With r²SCAN, we obtain for cubic Co7Ir (Fm-3m) a magnetic moment of 1.78 μ_B/atom.

With optB86b-vdW, we obtain for orthorhombic Ga8AsP7Se32 (I222) a volume of 27.7 Å^3/atom.

Calculations on the (001) face of tetragonal Ag2MgSnS4 (I-42m) with r²SCAN yield a valence band maximum below the vacuum level of 5.52 eV.

Calculations on cubic columbium (Nb) (Im-3m) (spin-paired calculation) with r²SCAN yield a volume of 18.0 Å^3/atom. In the lab, Nb (Im-3m) shows a volume of 17.98 Å³/atom (diffraction).

With r²SCAN+rVV10, we obtain for the (10-1) face of triclinic antimony oxysulfide (Sb2OS2) (P-1) a surface energy of 0.20 J m-2.

With r²SCAN, we obtain for monoclinic Zr2BeSi (P2_1/m) a volume of 17.1 Å^3/atom.

Calculations on the (001) face of monoclinic KDN (KN3O4) (P2_1/c) with r²SCAN yield a surface energy of 0.13 J m-2.

Calculations on a beryllium interstitial in rhombohedral Bi3ScO6 (R-3) with r²SCAN, against HSE06's band edges yield a donor CTL below the CB minimum of 1.09 eV and a deepest defect transition level, from the nearer of the VBM and CBM of 1.09 eV.